At the PBEsol level, the Si (111) surface (hydrogen-terminated film, 9.4 Å thick) shows an ionization energy of 4.79 eV.
According to PBE+D3, the (010) surface of InAlO3 (Cc) (9.2 Å film) has an ionization energy of 6.51 eV.
At the LDA level, the (001) surface of cubic CsO4Cl (F-43m) (8.1 Å film) shows an ionization energy of 7.33 eV.
At the r2SCAN level, the (11-20) surface of indium gallium selenide (InGaSe3) (R3c) (thickness t = 10.2 Å) shows an ionization energy of 6.17 eV.
According to PBE, the (11-20) surface of sodium yttrium sulfide (NaYS2) (R-3m) (thickness t = 8.0 Å) has an ionization energy of 5.05 eV.
At the PBEsol level, the ordered Mg0.25Cd0.5Zn0.25S (11-20) surface (P3m1) (thickness t = 8.0 Å) shows an ionization energy of 6.15 eV.
According to PBEsol, a (100) thin film of ordered Ga0.5Al0.5N (approximately 10 Å in thickness, {11-20}-oriented in the parent hexagonal frame, antimony in place of the outermost aluminum) has an ionization energy of 5.11 eV.
According to PBE+D3(BJ), the (10-10) surface of magnesium calcium oxide (MgCaO2) (R-3m) (thickness t = 5.5 Å) has an ionization energy of 4.45 eV.
At the PBEsol level, the (100) surface of indium aluminum arsenide (In2AlAs3) (I-4m2) (thickness t = 6.3 Å) shows an ionization energy of 5.01 eV.
At the MS2 level, the CdSbS2Cl (001) surface (Pnma) (thickness t = 19.2 Å) shows an ionization energy of 5.58 eV.
At the HSE06 level, the (110) surface of zinc-blende CdS (F-43m) (10.3 Å film) shows an ionization energy of 6.58 eV. In experiments on CdS (phase not stated), the ionisation energy is 6.7 eV (single crystal, (110) face, 1x1 surface).
According to PBE, the Na2ZnGeO4 (010) surface (C2/m) (thickness t = 7.6 Å) has an ionization energy of 4.32 eV.
According to rVV10, a 2D form of MoSeTe (P3m1) (2-layer-thick film) (remark: doubtful) has an ionization energy of 4.24 eV.
According to HSE06@PBE, a sheet of Hf3ZrSe8 (C2/m) (1 layer) has an ionization energy of 6.00 eV.
According to PBE, the (010) surface of MgZn2S3 (Cm) (11.5 Å film) has an ionization energy of 5.93 eV.
According to HSE06, a S_I center in a sheet of cadmium iodide (CdI2) (doped with 12.5% sulfur, biaxially strained in-plane by +1%) (remark: doubtful) has an ionization energy of 6.83 eV.
According to HSE06@PBE, the (11-20) surface of Cd2SeTe (P3m1) (11.1 Å film) has an ionization energy of 5.88 eV.
At the PBE level, the (11-20) surface of SnGeSeTe (R3m) (8.5 Å film) shows an ionization energy of 4.78 eV.
At the PBEsol level, the (10-10) surface of wurtzite HgTe (P63mc) (8.0 Å film) shows an ionization energy of 4.91 eV. As measured, HgTe (F-43m) has an ionisation energy of 5.5 eV (photoelectric threshold).
At the r2SCAN+rVV10 level, the ordered Hf0.5Ti0.5O2 (100) surface (C2) (thickness t = 9.7 Å) shows an ionization energy of 8.01 eV.
At the LDA level, a sheet of rhombohedral GeSe (R3m) (1 layer) (remark: doubtful) shows an ionization energy of 6.06 eV. Experimentally, GeSe (orthorhombic layered, Pnma) has an ionisation energy of 5.48 eV (XPS).
At the HSE06 level, the (001) surface of gamma-SnF2 (P41212) (10.2 Å film) shows an ionization energy of 6.15 eV.
According to PBE, a sheet of 1T-HfSe2 (P-3m1) (4 layers) has an ionization energy of 5.43 eV.
At the PBEsol level, the Ge (001) surface (hydrogen-terminated film, 8.5 Å thick) shows an ionization energy of 4.80 eV.